First-principles data

B2O3 (Cmc21) was studied in HSE06, where its theoretical Eg equals 9.91 eV. In the lab, B2O3 (α, hexagonal, P3121) shows a band gap of 9.0 eV. Within r²SCAN, rhombohedral BeCN₂ (No. 166) is found to have a theoretical Eg of 2.91 eV. TaFe3C (P4/mmm) was studied in r²SCAN, where its theoretical Eg equals 0.00 eV. Within r2SCAN+U, NiCr2ZrO6 (P21/c) is found to have a theoretical Eg of 2.48 eV. luzonite-type InGa₃As₄ was studied in GW (G0W0 from HSE06), where its theoretical Eg equals 1.22 eV. As measured, In0.25Ga0.75As (alloy, F-43m) has a band gap of 1.18 eV (film, strained on GaAs, optical measurement). orthorhombic Ca₂TaTe₄ (No. 55) was studied in r²SCAN, where its theoretical Eg equals 0.52 eV. Within r2SCAN+rVV10, rhombohedral YGaO₂ (No. 166) is found to have a theoretical Eg of 0.00 eV. tetragonal AgCu₂PO₄ (No. 129) was studied in r2SCAN+rVV10, where its theoretical Eg equals 0.00 eV. orthorhombic MgAl₂SnO₆ (No. 33) was studied in r²SCAN, where its theoretical Eg equals 3.88 eV. triclinic Ba₂TaO₅ (No. 1) was studied in r²SCAN, where its theoretical Eg equals 4.15 eV. Within r2SCAN+U, ZrV2O4 (Fd-3m) is found to have a theoretical Eg of 1.66 eV. monoclinic Mn₂GeTaSe₆ (No. 11) was studied in r2SCAN+rVV10, where its theoretical Eg equals 0.00 eV. Within r²SCAN, GaTaO4 (I41/a) is found to have a theoretical Eg of 3.79 eV. In the lab, GaTaO4 (P2/c) shows a band gap of 4.61 eV (powder, diffuse reflectance). tetragonal Ni₂PdF₆ (No. 136) was studied in HSE06, where its theoretical Eg equals 3.89 eV. Within r2SCAN+rVV10, monoclinic Nb₂Te₅ (No. 11) is found to have a theoretical Eg of 0.00 eV. Within GW (G0W0 from r2SCAN), monoclinic CsRbSc₆In₆(NO₂)₂F₄₀ (No. 6) is found to have a theoretical Eg of 7.90 eV. trigonal MoCu₃ (No. 143) was studied in r²SCAN, where its theoretical Eg equals 0.00 eV. orthorhombic NiZnAsBr (No. 59) was studied in r2SCAN+rVV10, where its theoretical Eg equals 0.00 eV. tetragonal La₄CuTi₂O₁₁ (No. 123) was studied in HSE06, where its theoretical Eg equals 2.34 eV. Within HSE06, triclinic AgMg₂(PO₄)₂ (No. 2) is found to have a theoretical Eg of 2.27 eV. zircon-type ZrSiO₄ was studied in HSE06, where its theoretical Eg equals 6.45 eV. As measured, ZrSiO4 (I41/amd) has a band gap of 6.5 eV (body-centred tetragonal, approximate). orthorhombic Ni₂HfO₅ (No. 55) was studied in HSE06, where its theoretical Eg equals 1.96 eV. Within HSE06, triclinic CrMoN₂ (No. 2) is found to have a theoretical Eg of 0.61 eV. In2RuO6 (P212121) was studied in HSE06, where its theoretical Eg equals 1.53 eV.